With HSE06, we obtain for BaSr5SO3Te2 (Cm) an average volume per atom of 26 Å^3/atom.
With SevenNet-l3i5 (machine-learned potential), we obtain for TaRu5 (Amm2) an average volume per atom of 15 Å^3/atom.
Calculations on Hf4AgGaN2 (P-6m2) with r2SCAN yield an average volume per atom of 16 Å^3/atom.
Calculations on Sr3PbS4 (Pm-3m) with PET-OMAD-S (machine-learned potential) yield an average volume per atom of 26 Å^3/atom.
With r2SCAN, we obtain for La2Zn2AsSbO2 (P4mm) (+1.6% equibiaxial strain in (001)) an average volume per atom of 21 Å^3/atom.
Calculations on Tl3SbS3 (R3m) with MS0 yield an average volume per atom of 29 Å^3/atom.
With PBEsol, we obtain for YAuCuSi2 (I-4m2) an average volume per atom of 17 Å^3/atom.
Calculations on HfAu4 (I4/m) with MS1 yield an average volume per atom of 17 Å^3/atom.
With PBEsol, we obtain for Sc3Y2N5 (Immm) an average volume per atom of 12 Å^3/atom.
Calculations on MoW3S4Se4 (P1) with HSE06+D3(BJ) yield an average volume per atom of 18 Å^3/atom.
Calculations on niobium diphosphide (NbP2) (C2/m) (uniaxial strain ε = +2.4% along [010]) with PBEsol yield an average volume per atom of 16 Å^3/atom.
Calculations on alpha-Zr (P63/mmc) with BLYP yield an average volume per atom of 24 Å^3/atom. Experiment gives it a volume of 23.28 Å³/atom (diffraction).